Q: What does WC give for CaMgS2 (P4/mmm)?
A: The harmonic mean of the directional hole effective masses is 0.446 m₀.

Task: estimate the HSE06 result for ordered MgGeP0.5As0.5Bi (#5) (remark: doubtful: it includes the strain energy of another functional's geometry).
Answer: energy of mixing ΔE_mix (reference states: Mg2Ge2PAs3 and Mg2Ge2PBi3, both in space group C2) 32.98 meV/atom

Task: estimate the HSE06 result for TiNi2Si2 (titanium nickel silicide) (#139).
Answer: elastic constant C33 313.1 GPa, elastic constant C44 78.50 GPa, VRH Poisson's ratio 0.347, vL (polycrystal) 6.763 km/s, polycrystalline transverse sound velocity 3.272 km/s and ΘD (elastic) 470.1 K

In experiments on La2Zr2O7 (Fd-3m), the formation enthalpy is -4102 kJ/mol (powder, 298 K, high-temperature oxide melt drop solution calorimetry).
Q: What does PBEsol give for La2Zr2O7 (lanthanum zirconate) (#227)?
A: The E_form is -3.6 eV/atom.